First-principles data

Bi3 Ga1 Hf2 in P4̄m2, ε_biax = -3% in the (001) plane
functional: r2SCAN meta-GGA
calculated band gap Eg: 0.00 eV

CdHg2Zn2Se5 in Imm2
functional: mBJ
calculated band gap Eg: 1.06 eV

Bi1 Sb2 Sc1 Se2 Te4 in Pm, ε_biax = +0.5% in the (010) plane
functional: rVV10
calculated band gap Eg: 0.56 eV

YZr4O9 in P1, at 7.5 GPa
functional: r2SCAN meta-GGA
calculated band gap Eg: 0.00 eV

Ge3 Ir1 La1 in I4mm
functional: optB88-vdW
calculated band gap Eg: 0.00 eV
measured: band gap = 0 eV (a metal, no gap)

Al2 B1 Ir2 La1 in P4/mmm
functional: r2SCAN meta-GGA
calculated band gap Eg: 0.00 eV

CaV₂O₆ (calcium metavanadate) in C2/m
functional: WC
calculated band gap Eg: 2.76 eV

Al1 As4 Ga1 In2 in R3m
functional: GW (G0W0@r2SCAN)
calculated band gap Eg: 0.96 eV

Mg3 Se5 Sn2 in R3̄m
functional: HSE06 hybrid DFT
calculated band gap Eg: 0.93 eV

Ba2 Ga1 O6 Ru1 in Fm3̄m
functional: DFT (PBEsol)
remark: not the ground state; doubtful: the gap is so narrow that the bands may be crossed or inverted
calculated band gap Eg: 0.04 eV

HgIn2Se2 in R-3m
functional: MN15
calculated band gap Eg: 2.64 eV

Ge1 Mo1 S6 Zr1 in P3m1
functional: HSE06 hybrid DFT
calculated band gap Eg: 0.00 eV

Sb1 Sc2 Se1 in R3m, in the Sc₂SbTe lattice
functional: HSE06 hybrid DFT
calculated band gap Eg: 0.00 eV

Ag3 Ga1 in P6̄m2, in the AuAg₃ lattice
functional: LDA+SOC
calculated band gap Eg: 0.00 eV

K2CuIrH6 in P-3m1, +1% biaxial strain in the (0001) plane
functional: DD-r2SCANH
calculated band gap Eg: 4.53 eV

PtSSe in P2/m
functional: HSE06+D3(BJ)
remark: doubtful: it relaxed to a cell whose proportions differ from the given one's by over 8%
calculated band gap Eg: 0.00 eV

Pd1 Pt2 Sc2 Zr1 in C2/c, +2% biaxial strain in (001), no Poisson relaxation
functional: HSE06 hybrid DFT
calculated band gap Eg: 0.00 eV

Au2 Ba1 Sn2 in I4/mmm, shear strain of +4.5% between the [110] and [001] directions
functional: SCAN
calculated band gap Eg: 0.00 eV

MnGe in P6/mmm
functional: PBEsol+DMFT
calculated band gap Eg: 0.00 eV
measured: MnGe (P213): band gap = 0 eV (a metal, no gap)

As1 Ba4 Bi1 Pb2 Sb2 in Pm, in the Ba₄Hg₂BiAsSb₂ lattice
functional: HSE06 hybrid DFT
calculated band gap Eg: 0.00 eV

Cs1 O4 Rb2 Re1 in I4̄
functional: HSE06 hybrid DFT
calculated band gap Eg: 3.28 eV

Al5 As3 Bi2 in R3m, in the Al₅As₃Sb₂ lattice
functional: HSE06 hybrid DFT
calculated band gap Eg: 0.70 eV

H2 Pd1 Rb2 in I4/mmm, in the Cs₂PdH₂ lattice
functional: sX-LDA
calculated band gap Eg: 1.60 eV

Ba2 Ir1 O4 in I4/mmm, ε_biax = +1% in the (110) plane
functional: HSE12+SOC
calculated band gap Eg: 0.00 eV
measured: Ba2 Ir1 O4 (I4/mmm): band gap = 0.11 eV (film, 295 K, optical absorption edge)

Hf1 S1 Te2 in P2₁/m
functional: rVV10
calculated band gap Eg: 0.00 eV

Ag4 Ni1 Zn3 in P4/mmm
functional: DFT (PBEsol)
calculated band gap Eg: 0.00 eV

TiS2 in P63mc, +1.6% biaxial strain in the (0001) plane
functional: HSE06+D3(BJ)
calculated band gap Eg: 0.73 eV
measured: unstrained TiS2 (C6, P-3m1): optical gap = 0.7 eV (298 K, Ti1+xS2, x near 0)

Ca1 Cu2 S1 Se3 Sn1 in Cm
functional: HSE06 hybrid DFT
calculated band gap Eg: 1.60 eV

Al2 Ga1 In3 P6 in Pmm2
functional: r2SCAN meta-GGA
calculated band gap Eg: 1.89 eV

CuAlS₂ (copper aluminium disulphide) in P4̄m2, under 9 GPa
functional: HSE06 hybrid DFT
calculated band gap Eg: 2.90 eV
measured: CuAlS2 (chalcopyrite, I-42d) at ambient pressure: band gap = 3.49 eV (direct)

Al1 Cu3 Sr2 in Cm
functional: HSE06 hybrid DFT
calculated band gap Eg: 0.00 eV

Mg6 O1 S3 Se2 in P1
functional: HSE06 hybrid DFT
calculated band gap Eg: 3.19 eV